Simulation summary

| Crystal | Space group | lab value | Functional | Volume per atom [Å³/atom] |
|---|---|---|---|---|
| NaMnP | P4/nmm, tetragonal | - | SevenNet-0 (machine-learned potential) | 17.1 |
| ZrSiO4 | I-4m2, tetragonal | ZrSiO4 (I41/amd): volume = 10.94 Å³/atom (diffraction) | PW91 | 23.9 |